Calculated properties

Formula & Space group & System & Theory & Remark & Result & experiment \\
\hline
AgAlTe2 & I-42d & - & PW91 & - & electron effective mass 0.11 m_0 & - \\
Li9BiSb2 & Immm & - & DFT (PBEsol) & - & incompressibility 33 GPa & - \\
δ-MoN & P63mc, #186 & - & r2SCAN meta-GGA & - & electronic density of states near the Fermi level (within about 0.4 eV) 0.358 states/eV per atom & - \\
Pd3TaTi2Ge3 & Amm2, #38 & - & DFT-LDA & - & electronic density of states near the Fermi level (within about 0.4 eV) 0.589 states/eV per atom & - \\
TaNbC2 & P-6m2 & (11-20) surface, 9.2 Å film & MACE-MPA-0 (machine-learned potential) & - & surface formation energy 2.21 J/m² & - \\
Sn2Co & I4/mcm, #140 & - & DFT (PBE) & - & electronic density of states near the Fermi level (within about 0.4 eV) 0.529 states/eV per atom & - \\
TaSSe & P63mc, #186 & neutral Ta vacancy, 24-atom cell, from the pure elements & PBE+D3(BJ) & - & ΔEf 4.62 eV & - \\
(100)-oriented NiCoZrSi2 surface & I-4m2, #119 & 7.4 Å film & DFT (PBEsol) & - & surface formation energy 2.60 J/m² & - \\
zinc-blende TaC & - & - & DFT (PBEsol) & - & mean atomic volume 13.8 A^3/atom & TaC (Fm-3m): volume 11.04 Å³/atom (diffraction) \\
rhombohedral WS2 & - & 2D slab, 2 layers & PBE+D3(BJ) & - & hole effective mass mh* harmonically averaged over directions 0.878 m_0 & - \\
ordered Ga0.5Al0.5Sb & Cm, #8 & Cd atom occupying an Al lattice site, under -1.5% of biaxial strain in the (11-20) plane, 1 in 8 & DFT (PBE) & - & lattice parameter a 7.487 Å; b 4.448 Å; lattice constant c 7.114 Å; mean dopant–neighbour distance over the 4 closest atoms 2.774 Å; ΔV_atom/V_atom 0.334 % & - \\
AlIn2PAs2 & Cm, #8 & - & MACE-MPA-0 (machine-learned potential) & without LO-TO splitting & highest phonon wavenumber at q = 0 (without LO–TO splitting) 402 1/cm & - \\
ordered Ca3Si0.25Ge0.75O & Pmm2, #25 & - & SevenNet-0+D3(BJ) (machine-learned potential) & - & formation energy per atom -1.68 eV/atom & - \\
beta-Si3N4 & - & - & HSE03 & - & theoretical direct band gap 5.720 eV & Si3N4 (cubic spinel, Fd-3m): band gap 4.8 eV (powder, soft X-ray absorption and emission spectroscopy) \\
rock-salt NaH & - & - & PW91 & - & incompressibility 23 GPa & bulk modulus 19.4 GPa (powder, high-pressure X-ray diffraction) \\
(110)-oriented Pb4InTe5 surface & I4/mmm, #139 & 9.6 Å film & DFT (PBE) & - & electronic density of states near the Fermi level (within about 0.2 eV) 0.213 states/eV per atom & - \\
(10-10)-oriented YLu surface & R-3m, #166 & 5.0 Å film & DFT (PBE) & doubtful: it includes the strain energy of another functional's geometry & surface formation energy 1.14 J/m² & - \\
Zn2CdO3 & Cm, #8 & - & DFT (PBE) & - & D_calc 5.869 g/cm3; average nearest-neighbor distance 2.027 Å; lattice parameter a 12.51 Å; b 3.377 Å; lattice constant c 8.088 Å; β angle of the conventional unit cell 105.3 deg & - \\
(110)-oriented CoMnB4 surface & Pmm2, #25 & 4.7 Å film & DFT-LDA & doubtful: it includes the strain energy of another functional's geometry & surface formation energy 3.10 J/m² & - \\
AlScY2O6 & R-3, #148 & neutral Sc vacancy, 40-atom cell, from the pure elements & r2SCAN meta-GGA & - & ΔEf 13.78 eV & - \\
CsRbTiF6 & P3m1 & (11-20) surface, 12.1 Å film & HSE06 hybrid DFT & - & CBM depth below vacuum 2.77 eV & - \\
Al5Ni2 & C2/m, #12 & neutral Al-on-Ni antisite, 28-atom cell, Ni-rich & TPSS & doubtful: it includes the strain energy of another functional's geometry & ΔEf 2.14 eV & - \\
alpha-PbO2-type TiO2 & - & neutral O vacancy, 24-atom cell, O-rich & rSCAN & doubtful: it includes the strain energy of another functional's geometry & ΔEf 5.87 eV & - \\
ordered AgAl0.5Ga0.5Se2 & I-4, #82 & - & r2SCAN meta-GGA & - & formation energy per atom -0.64 eV/atom & - \\
Sn2Cu3Ag3 & Pmm2, #25 & - & DFT (PBEsol) & - & lattice parameter a 4.514 Å; b 5.760 Å; lattice constant c 4.962 Å & - \\
(11-20)-oriented ordered AlP0.5Sb0.5 surface & R3m, #160 & 6.2 Å film & DFT (PBEsol) & - & work function φ 5.13 eV & - \\
Cs3SbAsI9 & P3m1, #156 & - & DFT-LDA & - & theoretical maximum gap around the Fermi energy 1.487 eV; theoretical ε(lowest unoccupied) − ε(highest occupied) 1.487 eV & - \\
PtSnS2Se2 & Pm, #6 & 2D slab, 2 layers & r2SCAN+rVV10 & - & average nearest-neighbor distance 2.473 Å; distance between the outermost atomic planes 8.646 Å; mean interlayer spacing ⟨d⟩ 5.738 Å & - \\
MoW2Si5Ge & C2, #5 & - & PET-MAD-S 1.6 (machine-learned potential) & - & Voigt–Reuss–Hill shear modulus 148.9 GPa; isotropic Young's modulus in the Voigt–Reuss–Hill (VRH) scheme 355.6 GPa; highest Γ-point phonon frequency of the simulation cell 411.5 1/cm; mixing energy relative to W2MoSi6 and W2MoGe6 in the C222 structure 13.06 meV/atom & - \\
ordered Hf0.75Zr0.25Se1.5S0.5 & - & 2D slab & PET-OMat-S+D3(BJ) (machine-learned potential) & - & formation energy per atom -1.33 eV/atom & - \\
WSSe & R3m, #160 & 2D slab, 3 layers & PBE+D3(BJ) & - & cleavage energy 0.65 J/m² & - \\
CuTi & Pnma, #62 & - & PET-OMAD-S (machine-learned potential) & - & formation energy per atom -0.07 eV/atom & CuTi (P4/nmm): formation enthalpy -19.2 kJ/mol (powder, high-temperature calorimetry) \\